Calculated properties

r2SCAN, harmonic gives geikielite (MgTiO3) (R-3) (remark: without LO-TO splitting) a highest Γ-point phonon frequency of 717 cm⁻¹. Measurements on it find a highest zone-centre phonon of 714 cm⁻¹ (powder, 293 K, Raman spectroscopy).
DFT-LDA predicts that monoclinic potassium ytterbium double tungstate has an E_form of -2.73 eV per atom.
r²SCAN gives marcasite ruthenium diphosphide an E_form of -0.69 eV per atom.
r2SCAN+rVV10 gives LiSrAl3N4 (strontium lithium aluminum nitride) (P-1) a cell parameter a of 5.825 Å, a b-axis length of 7.457 Å, a cell parameter along the c axis of 9.899 Å, an angle between the b and c axes of 83.59 deg, a unit-cell angle β of 76.82 deg and an interaxial angle gamma of 79.58 deg.
GGA-PBEsol predicts that KAg2SbS3 (P-1) has an E_form of -0.45 eV per atom.
r2SCAN0 gives KY(TeO3)2 (Pnma) a V/N of 17.4 Å^3/atom. In the lab, it shows a volume of 17.39 Å³/atom (298 K, diffraction).
GGA-PBE predicts that hcp chromium(I) hydride has a bulk modulus B_0 of 249 GPa. In experiments on it, the bulk modulus is 248 GPa (298 K, DAC XRD compression).
rVV10 gives α-gallium monotelluride a cell parameter a of 17.498 Å, a b-axis length of 4.197 Å, a cell parameter along the c axis of 10.590 Å and a unit-cell angle β of 102.98 deg. Experimentally, it has a = 17.404, b = 4.077, c = 10.456 Å (on the paper's own axes).
r2SCAN+D4 gives Yb (Fm-3m) a V/N of 34.7 Å^3/atom. Experiment gives Yb (P63/mmc) a volume of 41.63 Å³/atom (diffraction).
RPBE predicts that bixbyite scandium sesquioxide has a V/N of 12.4 Å^3/atom. In experiments on it, the volume is 11.92 Å³/atom (diffraction).
revPBE gives NaVSi2O6 (C2/c) a G_iso of 64.9 GPa, an E_iso of 162 GPa, an isotropic Poisson's ratio of 0.248, a single-crystal elastic constant C11 of 193 GPa, a single-crystal elastic constant C12 of 79.4 GPa and a single-crystal elastic constant C13 of 45.4 GPa.
revTPSS predicts that Ba2YCu3O7 (Pmmm) has a bulk modulus B_0 of 127 GPa. In experiments on it, the bulk modulus is 106 GPa (powder, 0 K, ultrasonic pulse-echo).